{"formula": "Na2Sr2PbO5", "sg": "C2/m", "xc": "r²SCAN", "average volume per atom [Å3/atom]": 15.0}
{"formula": "Na4MgBi2", "sg": "R3m", "xc": "r²SCAN+rVV10", "average volume per atom [Å3/atom]": 28.1}
{"formula": "CsNaBe2Cl6", "sg": "C2/c", "xc": "r²SCAN+rVV10", "average volume per atom [Å3/atom]": 24.6}
{"formula": "testibiopalladite (PdSbTe)", "xc": "r²SCAN", "average volume per atom [Å3/atom]": 24.1, "lab value": "volume 23.27 Å³/atom (diffraction)"}
{"formula": "MgSbAs", "sg": "I2_12_12_1", "xc": "r²SCAN+rVV10", "average volume per atom [Å3/atom]": 26.8}
{"formula": "Bi4TeS2", "sg": "R-3m", "xc": "rev-vdW-DF2", "average volume per atom [Å3/atom]": 30.4}
{"formula": "TaWB3", "sg": "Cmcm", "xc": "r²SCAN", "average volume per atom [Å3/atom]": 9.6}
{"formula": "ScAlBr6", "sg": "R3", "xc": "r²SCAN+rVV10", "average volume per atom [Å3/atom]": 28.5}
{"formula": "Rb2TlAgCl6", "sg": "Fm-3m", "xc": "r²SCAN+rVV10", "average volume per atom [Å3/atom]": 28.4}
{"formula": "PdGaGe", "sg": "F-43m", "xc": "r²SCAN", "average volume per atom [Å3/atom]": 17.6}
{"formula": "PtAu", "sg": "P4/mmm", "xc": "r²SCAN", "average volume per atom [Å3/atom]": 16.3}
{"formula": "NdZnPO", "sg": "R-3m", "xc": "r²SCAN", "average volume per atom [Å3/atom]": 17.8}